Formula	Space group	Method	Cell volume per atom [Å3/atom]	experiment
Y$_{2}$MgIr$_{4}$Sn$_{3}$	P$\bar{4}$m2, no. 115	r2SCAN	20.5	-
RbNa$_{2}$NiO$_{2}$	I4/mmm, no. 139	r2SCAN	16.8	-
La2Ir3PdGe4	P-4m2	r2SCAN	18.9	-
SrCaAg	Cmcm	r2SCAN	34.1	-
CsBiSnTe$_{3}$	P2$_{1}$/m, no. 11	r²SCAN+rVV10	40.9	-
C6H10Ba2O12S2	P21/m	r²SCAN+rVV10	11.2	volume 11.31 Å³/atom (295 K, diffraction)
Ba$_{2}$LaInTe$_{4}$	P2/m, no. 10	r²SCAN+rVV10	39.4	-
NiP$_{2}$TeO$_{8}$	P$\bar{1}$, no. 2	r²SCAN+U	13.4	-
CoNi$_{5}$Pt$_{2}$	I4/mmm, no. 139	r2SCAN	11.9	-
alpha-PbF$_{2}$	-	r2SCAN	16.0	volume 16.01 Å³/atom (diffraction)
BaPdZrSe$_{3}$	P2$_{1}$/m, no. 11	r²SCAN+rVV10	24.4	-
RbKNa$_{2}$I$_{4}$	P2/m, no. 10	r²SCAN+rVV10	38.9	-
K$_{4}$CuPu$_{3}$O$_{12}$	Im$\bar{3}$m, no. 229	r2SCAN	14.8	-
CaLa$_{3}$Ir$_{8}$	R3m, no. 160	r2SCAN	18.8	-
Rb$_{2}$BiWO$_{4}$(PO$_{4}$)	Ibca, no. 73	r2SCAN	17.6	-
Bi4Mn6O19	I23	r²SCAN+U	11.2	-